First-principles data

Task: estimate the r2SCAN result for ilmenite-type MnSnO3 (-1.5% (0001) biaxial strain).
Answer: highest spin moment of any atom 4.521 μ_B, strain energy 5.785 meV/atom and average in-plane normal stress (+ tensile, − compressive) -5.040 GPa

Q: What does LDA give for cubic Na3SbSe4?
A: The V/N is 24.3 Å3/atom.
As measured, it has a volume of 26.38 Å³/atom (diffraction).

Task: estimate the PBE result for ZrTiNbN3 (space group Imm2) (+1.6% biaxial strain parallel to (001), zero out-of-plane strain) (remark: doubtful).
Answer: strain energy 10.34 meV/atom

Task: estimate the rVV10 result for TaNbS4 (space group P-6m2) (remark: without LO-TO splitting).
Answer: highest-frequency Γ mode without LO–TO splitting 380 cm-1

Task: estimate the SCAN result for In2Ga2SSe3 (space group P3m1) (remark: doubtful: it includes the strain energy of another functional's geometry).
Answer: E_form -0.61 eV atom⁻¹

Q: What does MACE-MPA-0 (machine-learned potential) give for Sr2PbZrO6 (space group P4/mmm) (remark: without LO-TO splitting)?
A: The highest-frequency Γ mode without LO–TO splitting is 701 cm-1.

Q: What does HSE06@PBE give for a sheet of GeSb2Se2Te2 (+3.6% biaxial strain in its plane) (remark: doubtful: the step to a band edge, which was taken from another method's bands, may not hold here)?
A: The electron affinity χ is 5.70 eV.

Task: estimate the r2SCAN result for ZrTi7N4 (space group Amm2) (uniaxial strain ∥ [001]: -2%).
Answer: density of states N(E) averaged over approximately EF ± 0.4 eV 0.470 states/eV per atom, strain energy 6.089 meV/atom and uniaxial stress (+ tensile, − compressive) -7.835 GPa

Q: What does PBE give for MgCd2Zn3O6 (space group C222)?
A: The bulk modulus K is 113 GPa.

Task: estimate the PBE result for Hg2SSe (space group P63mc).
Answer: c44 11.77 GPa, ν (Hill average) 0.361, polycrystalline longitudinal elastic wave velocity vl 2.968 km/s, polycrystalline transverse sound velocity 1.384 km/s and θD from the mean sound velocity 150.9 K

Task: estimate the r2SCAN+rVV10 result for GeGa2Te4 (space group R-3m) (-1.5% uniaxial strain along [0001]).
Answer: density of states N(E) averaged over approximately EF ± 0.2 eV 0.372 states/eV per atom

Task: estimate the PBEsol result for Cr2SSe (space group P3m1).
Answer: lowest zone-centre optic mode frequency (negative when imaginary) 31.20 cm-1